Calculated properties

Within PET-OMat-S (machine-learned potential), CaMgHfZrN$_{4}$ [P2/m, no. 10] is found to have a shear modulus (Hill average) of 118.2 GPa, a Young's modulus (Hill average) of 287.7 GPa, a highest zone-centre vibration of the computed cell of 652.7 cm⁻¹, an energy of mixing from Mg2HfZrN4 and Ca2HfZrN4 in the P2/m structure of 38.00 meV/atom, a Poisson's ratio (Hill average) of 0.217 and a longitudinal speed of sound in a polycrystal of 7.104 km/s.

A15 Ta$_{3}$Au (+1% uniaxial strain parallel to [001]) was studied in HSE12s, where its density of states within about 0.2 eV of the Fermi level equals 1.125 states/eV per atom, its energy relative to the unstrained cell equals 1.926 meV/atom and its uniaxial stress, positive in tension equals 3.667 GPa.

Within rev-vdW-DF2, CsCl-type iron monosilicide ((111) plane strained biaxially by +2%, remaining dimensions unchanged) is found to have a density of states within about 0.2 eV of the Fermi level of 0.372 states/eV per atom, an energy relative to the unstrained cell of 12.47 meV/atom and a mean in-plane stress, positive in tension of 9.286 GPa.

chalcopyrite magnesium silicon arsenide was studied in PBEsol+D3(BJ)-ATM, where its volume equals 23 Å³ per atom.

W$_{2}$CoCu [Pmm2, no. 25] was studied in PET-OMat-S (machine-learned potential), where its formation energy equals 0.2 eV per atom.

Within LDA, TiAg [Pmma, no. 51] ((010) plane strained biaxially by +2.4%, remaining dimensions unchanged) is found to have a magnetic moment of 0.2 μB per atom.

MgHf2Ti [P4/mmm] was studied in r2SCAN+SOC, where its volume equals 21 Å³ per atom.

Within GAM, HfZr$_{5}$In$_{3}$N$_{3}$ [Cm, no. 8] is found to have a density of states within about 0.4 eV of the Fermi level of 0.401 states/eV per atom.

TiRhCuGa [F-43m] (+2.4% biaxial strain in the (111) plane, other dimensions held) was studied in rMS-RPBEl, where its calculated band gap equals 0.0 eV.

IrCo$_{3}$GeSi$_{3}$ [R3, no. 146] was studied in r2SCAN, where its volume equals 12 Å³ per atom.

TiRuFeGe [F$\bar{4}$3m, no. 216] (uniaxial ε_[001] = +3%, ε$_{⊥}$ = 0) was studied in revTPSS, where its energy relative to the unstrained cell equals 8.110 meV/atom and its uniaxial stress, positive in tension equals 11.57 GPa.

Within HSE06, WRuIrCu [Pmmm] (remark: without LO-TO splitting) is found to have a highest zone-center phonon of 229 cm⁻¹.

Within MACE-MPA-0 (machine-learned potential), ZrCu$_{6}$Al [P4/mmm, no. 123] is found to have a formation energy of -0.1 eV per atom.

SnCGeSi$_{5}$ [Pmm2, no. 25] was studied in PET-OMat-S (machine-learned potential), where its bulk modulus equals 81 GPa.

Within HSE06, Ba$_{3}$CaSbTe$_{2}$Cl [Immm, no. 71] is found to have a mean distance from Ca to its 6 nearest neighbours of 3.354 Å.

Within PBEsol, BaSrCa$_{2}$P$_{2}$O [I4mm, no. 107] (+1% uniaxial strain parallel to [001]) (remark: without LO-TO splitting) is found to have a highest zone-center phonon of 387 cm⁻¹.

Ta$_{6}$GaSi [Pm$\bar{3}$, no. 200] was studied in PBEsol, where its density equals 14.80 g/cm³, its mean distance to the nearest neighbour equals 2.607 Å, its lattice constant a equals 5.101 Å and its mean distance from the Ta site to its 14 nearest neighbours equals 2.964 Å.

Within evGW@r2SCAN, Mg$_{2}$GeSiSb$_{4}$ [I$\bar{4}$, no. 82] is found to have a calculated smallest direct gap of 1.584 eV.

Within MACE-MPA-0 (machine-learned potential), SrCaY2Au4Zn4 [C2/m] (+1.2% biaxial strain in the (001) plane) (remark: without LO-TO splitting) is found to have a highest zone-center phonon of 158 cm⁻¹.

Mg2Hg2ZnS5 [R3m] was studied in r2SCAN+D4, where its volume equals 23 Å³ per atom.

Within HISS, In$_{2}$AlGaSe$_{4}$ [I$\bar{4}$2m, no. 121] is found to have a calculated band gap of 0.0 eV.

BaAl$_{2}$ZrO$_{6}$ [P$\bar{3}$m1, no. 164] (constrained to the PbAl$_{2}$ZrO$_{6}$ lattice) was studied in B1WC, where its calculated band gap equals 3.4 eV.

Within r2SCAN, β-molybdenum monoboride [Cmcm, no. 63] (+1.6% biaxial strain parallel to (001)) (remark: without LO-TO splitting) is found to have a highest zone-center phonon of 713 cm⁻¹.

Within LDA, ordered Mg$_{0.25}$Cd$_{0.75}$S [P3m1, no. 156] is found to have a calculated smallest direct gap of 1.380 eV.

Within PET-OMat-S (machine-learned potential), Ga$_{5}$AlN$_{6}$ [C222, no. 21] is found to have a bulk modulus of 170 GPa.

Within r2SCAN, full-Heusler NbFe$_{2}$Al [Fm$\bar{3}$m, no. 225] (+1% biaxial strain parallel to (110)) is found to have a volume of 13 Å³ per atom.

Ti6In2P [P-62m] was studied in PBEsol, where its calculated band gap equals 0.0 eV.

Be$_{3}$Zn$_{3}$S$_{5}$Se [P3m1, no. 156] was studied in PBEsol (remark: without LO-TO splitting), where its highest zone-center phonon equals 621 cm⁻¹.

BaAlBO$_{3}$F$_{2}$ [P6$_{3}$/m, no. 176] was studied in r2SCAN, where its volume equals 12 Å³ per atom. In experiments on it, the volume is 12.12 Å³/atom (diffraction).

Within r2SCAN, CuAl$_{3}$As$_{2}$Se$_{2}$ [P$\bar{4}$m2, no. 115] is found to have a density of 4.221 g/cm³, a mean distance to the nearest neighbour of 2.431 Å, a lattice constant a of 3.973 Å, a lattice constant c of 11.27 Å and a mean distance from the Se site to its 4 nearest neighbours of 2.426 Å.

Al$_{5}$N$_{2}$As$_{3}$ [Imm2, no. 44] was studied in r2SCAN, where its density of states within about 0.2 eV of the Fermi level equals 0.040 states/eV per atom.

Mg$_{4}$Zn$_{2}$In [R$\bar{3}$m, no. 166] was studied in BEEF-vdW, where its volume equals 22 Å³ per atom.